Ga3P2As (Cmc21), (110) surface, 11.4 Å film
functional: PBE
calculated band gap: 1.38 eV

tetragonal PbTiO3 (P4mm)
functional: PBE
lattice constant a: 3.840 Å
lattice constant c: 4.767 Å
experimental value: a = 3.903, c = 4.152 Å (tetragonal perovskite)

W2Mo2Ge3Si5 (Pm), neutral Ge vacancy (next to 2 Ge, 1 Mo, 3 Si and 4 W), 24-atom supercell
functional: optB88-vdW
density of states within about 0.4 eV of the Fermi level: 0.399 states/eV per atom

MoWSe4 (P-6m2), neutral H interstitial, 24-atom cell, from the pure elements
functional: vdW-DF
remark: doubtful: it includes the strain energy of another functional's geometry
defect formation energy: 1.22 eV

(100)-oriented NbWMoSi6 surface (Fmm2), film 9.1 angstroms in thickness
functional: r2SCAN
work function: 4.10 eV

CuAl (P-6m2)
functional: r²SCAN+SOC
density of states within about 0.4 eV of the Fermi level: 0.231 states/eV per atom

ScSi2TaO8 (I-4m2), neutral Ta vacancy, 48-atom supercell
functional: LDA
largest spin moment on one atom: 0.410 μB

(001)-oriented B1 zirconium monocarbide surface, film 9.3 angstroms in thickness
functional: LDA
density of states within about 0.2 eV of the Fermi level: 0.182 states/eV per atom

(100)-oriented TiMoN surface (Imma), film 6.2 angstroms in thickness
functional: PBEsol
density of states within about 0.2 eV of the Fermi level: 0.783 states/eV per atom

(001)-oriented fcc gold surface, film 8.3 angstroms in thickness
functional: rSCAN
work function: 5.12 eV
experimental value: work function = 5.47 eV (fcc, single crystal, (001) face)

KYS2 (R-3m), (11-20) surface, 4.1 Å film
functional: PBE
ionization potential: 5.33 eV

Ba2YInSe5 (Cmc2_1)
functional: r2SCAN
volume: 30.4 Å³ per atom
experimental value: volume = 29.37 Å³/atom (153 K, diffraction)

HfSSe (P3m1), sheet, 2 layers
functional: r²SCAN+rVV10
calculated band gap: 1.09 eV

β-gallium(II) sulfide (P6_3/mmc), isolated sheet, 2L
functional: PBE+D3(BJ)
cleavage energy: 0.30 J/m²

(010)-oriented Sn2Ge2SeTe3 surface (Cm), film 10.8 angstroms in thickness
functional: LAK
ionization potential: 4.70 eV

TiMoC (I-4m2), (100) surface, 6.3 Å film
functional: PBEsol
surface energy: 2.39 J/m²